cubic silver sulfide AgS (F$\bar{4}$3m, cubic), using the AgSe cell parameters; DFT (r2SCAN); mean density of states in a window of roughly ±0.2 eV centred on E$_F$: 1.122 states/eV per atom; Fermi-surface average of v$_F$: 3.948 10⁵ m/s
trigonal ScGe$_2$InTe$_5$ (P3m1, trigonal); rVV10; calculated E$_g$: 0.00 eV
GeSn3O8 (Cmmm); DFT (PBE); mean atomic volume: 11.9 Å^3/atom
tetragonal silver lanthanum niobium oxide AgLaNb$_2$O$_7$ (I$\bar{4}$m2, tetragonal), P = 2.5 GPa; B3LYP; calculated E$_g$: 2.52 eV
monoclinic silver cadmium aluminum telluride AgCd$_2$AlTe$_4$ (Pm, monoclinic); DFT (PBEsol); energy per atom referenced to the Pmm2 atomic arrangement: -14.59 meV per atom
SnC (Fm-3m); DFT (LDA); mean density of states in a window of roughly ±0.2 eV centred on E$_F$: 0.442 states/eV per atom; Fermi-surface average of v$_F$: 6.972 10⁵ m/s
monoclinic Cd$_2$SO$_4$ (P2/c, monoclinic); DFT (PBE); mean atomic volume: 17.8 Å^3/atom
trigonal indium scandium oxide InScO$_3$ (P3m1, trigonal); GLLB-SC; electron band mass: 0.41 mₑ
orthorhombic titanium zirconium selenide TiZrSe$_4$ (Imma, orthorhombic); DFT (r2SCAN); mean atomic volume: 24.7 Å^3/atom [experiment: TiZrSe4 (P2/m): volume 23.13 Å³/atom (diffraction)]
In5GaSe6, sheet, -1.5% biaxial strain in its plane; PBE0@PBE (remark: doubtful); ionization potential (IP): 6.76 eV
trigonal lanthanum lutetium aluminum oxide LaLuAl$_2$O$_6$ (P$\bar{3}$m1, trigonal); MACE-MPA-0 (machine-learned potential); mean atomic volume: 12.5 Å^3/atom
orthorhombic sodium scandium vanadium oxide NaScVO$_4$ (Pmc2$_1$, orthorhombic); DFT (r2SCAN); total magnetic moment per atom: 0.14 μB per atom
Cr4S3Se3 (R3), +1.6% uniaxial strain along [0001]; DFT (PBEsol); highest spin magnetic moment among all atomic sites: 2.592 μB; strain energy: 0.923 meV per atom; uniaxial stress (tension positive): 1.171 GPa
SbAlP2 (P-4m2), on the lattice of GaAlP2; HSEsol; calculated E$_g$: 0.00 eV
SmVB3C (Pbam); DFT (PBE); ΔH$_f$: -0.51 eV/atom
Ga5InN6 (P-3m1), on the lattice of Sc5InN6; DFT (LDA); ⟨d$_{NN}$⟩: 2.216 Å; average distance from the Ga site to its 6 nearest neighbors: 2.209 Å
metacinnabar (HgS); DFT (PBEsol); ρ: 7.539 g/cm^3; ⟨d$_{NN}$⟩: 2.553 Å; unit cell dimension a: 5.896 Å; average distance from the Hg site to its 4 nearest neighbors: 2.553 Å [experiment: density 7730 kg/m³ (β, 298 K), a = 5.852 Å (sphalerite, 298 K)]
antifluorite Mg2Ge (Fm-3m), on the lattice of Mg2Si; AM05 (remark: without LO-TO splitting); top zone-centre optical mode: 282 cm-1
trigonal Mg$_4$S$_2$SeTe (P3m1, trigonal), (0001) biaxial strain, ε = -1.5%; GW (G₀W₀@PBE); calculated E$_g$: 2.48 eV
trigonal molybdenum iron phosphide MoFeP$_2$ (P$\bar{3}$m1, trigonal); SCAN; mean atomic volume: 13.0 Å^3/atom
cubic potassium copper bismuth bromide K$_2$CuBiBr$_6$ (Fm$\bar{3}$m, cubic), P = 4 GPa; RPBE; calculated E$_g$^dir: 1.806 eV
monoclinic zirconium vanadium selenide ZrVSe$_4$ (Pc, monoclinic), (001) biaxial strain, ε = +1.6%; DFT (LDA); total magnetic moment per atom: 0.17 μB per atom
monoclinic Pd$_2$GeSi (P2$_1$, monoclinic), (001) biaxial strain, ε = +1.6%; DFT (PBEsol); calculated E$_g$: 0.00 eV
tetragonal barium lead tin oxide BaPbSn$_2$O$_6$ (P4/mmm, tetragonal); DFT (PBEsol); mean atomic volume: 13.8 Å^3/atom